Benchmark for La2Ni2In (P4/mbm)

Superconducting temperature: calculated: r²SCAN, by McMillan's formula 2.8 K; r²SCAN, by Allen and Dynes formula 2.9 K; DFT (r2SCAN) 2.6 K | experiment: 0.89 K (on a single crystal)